According to DFT-PBEsol, the barium titanium ruthenium oxide Ba2TiRuO6 (space group Fm-3m) has a bulk modulus of 185 GPa.
According to MACE-MPA-0 (machine-learned potential), TiSiC2 (space group P63mc) has a bulk modulus of 167 GPa.
At the MACE-MPA-0 (machine-learned potential) level, FePdPt2 intermetallic (space group Pmmm) shows a bulk modulus of 219 GPa.
According to PET-OMat-S (machine-learned potential), Fe2Mn3Ni3 intermetallic (space group Pmmm) has a bulk modulus of 104 GPa.
According to DFT-PBEsol, MoRu intermetallic (space group P4/mmm) has a bulk modulus of 306 GPa.
According to MACE-MPA-0 (machine-learned potential), Ga6NP3Sb2 (space group P3m1) has a bulk modulus of 63 GPa.
According to DFT-PBEsol, ordered BaCl0.4Br1.6 (space group P4/n) has a bulk modulus of 25 GPa.
At the SevenNet-0 (machine-learned potential) level, ThPb3 intermetallic (space group Pm-3m) shows a bulk modulus of 61 GPa.
According to PET-OMat-S (machine-learned potential), MnFe2CoNi8 intermetallic (space group Pmm2) has a bulk modulus of 170 GPa.
At the PET-OMAD-S (machine-learned potential) level, Al2InSb2As (space group Imm2) shows a bulk modulus of 51 GPa.
At the SevenNet-0 (machine-learned potential) level, FePdB2 (space group Amm2) (remark: doubtful: it relaxed to a cell whose proportions differ from the given one's by over 8%) shows a bulk modulus of 206 GPa.
According to GFN1-xTB (tight binding), In5P3As2 (space group R3m) has a bulk modulus of 61 GPa.
According to MACE-MPA-0 (machine-learned potential), Ni2TeO6 (space group P42/mnm) has a bulk modulus of 127 GPa.
According to DFT-PBEsol, GaAlPBi (space group Pmm2) has a bulk modulus of 58 GPa.
At the DFT (LDA) level, ordered Ge1.5Si1.5N4 (space group C2) shows a bulk modulus of 239 GPa.
According to DFT-PBEsol, cubic TiSrO3 (space group Pm-3m) has a bulk modulus of 186 GPa. When TiSrO3 (Pm-3m) is measured, the bulk modulus is 183 GPa (cubic, polycrystal, 293 K, isotropic average from single-crystal data).
At the DFT-PBE level, Ru (space group Fm-3m) shows a bulk modulus of 309 GPa. In experiments on Ru (hcp, P63/mmc), the bulk modulus is 319.1 GPa (powder, 300 K, XRD compression curve to 151 GPa).
At the rigid-ion Morse (force field) level, ordered Mg0.5Zn0.5Sn0.5Si0.5O3 (space group R3) shows a bulk modulus of 167 GPa.
According to MACE-MPA-0 (machine-learned potential), Fe3Sn (space group Fm-3m) has a bulk modulus of 161 GPa.
According to PET-OMat-S (machine-learned potential), the palladium nickel silicide Pd2NiSi6 (space group P-3m1) (remark: doubtful: it relaxed to a cell whose proportions differ from the given one's by over 8%) has a bulk modulus of 126 GPa.
According to GFN1-xTB (tight binding), ordered Ge0.25Si0.75 (space group P-4m2) has a bulk modulus of 81 GPa.
At the MACE-MPA-0 (machine-learned potential) level, HgZn2S2Se (space group P3m1) shows a bulk modulus of 54 GPa.
According to PBEsol+D3(BJ), HgMg2SeTe2 (space group I-4m2) has a bulk modulus of 44 GPa.
At the DFT-PBEsol level, FeSi-type CoSi shows a bulk modulus of 241 GPa. Experimentally, it has a bulk modulus of 207 GPa.
According to MACE-MPA-0 (machine-learned potential), Co6NbGe3Si3 (space group P6mm) has a bulk modulus of 188 GPa.
At the PBEsol+D3(BJ) level, TeO2 (space group P42/mnm) shows a bulk modulus of 166 GPa. When TeO2 (tetragonal, P41212) is measured, the bulk modulus is 43.73 GPa (298 K, adiabatic, Hill average from single-crystal constants, ultrasonic pulse).
At the rev-vdW-DF2 level, ordered ZrS0.5Se1.5 (space group P3m1) shows a bulk modulus of 36 GPa.
At the DFT (LDA) level, alpha-HgS shows a bulk modulus of 39 GPa. When it is measured, the bulk modulus is 19.4 GPa (α (cinnabar), 298 K).
At the PBE+D3(BJ) level, the gallium selenide GaSe (space group Fm-3m) shows a bulk modulus of 67 GPa. Experiment gives GaSe (P-6m2) a bulk modulus of 28.6 GPa (the Reuss average, which is a lower bound, from measured elastic constants).
At the PET-OMat-S (machine-learned potential) level, the ruthenium cobalt nickel silicide Ru2CoNiSi8 (space group P4mm) shows a bulk modulus of 155 GPa.
According to rSCAN, Pt has a bulk modulus of 272 GPa. Measurements on it find a bulk modulus of 275.3 GPa.
At the MACE-MPA-0 (machine-learned potential) level, MgCoO2 (space group Pmn21) (remark: not the ground state) shows a bulk modulus of 128 GPa.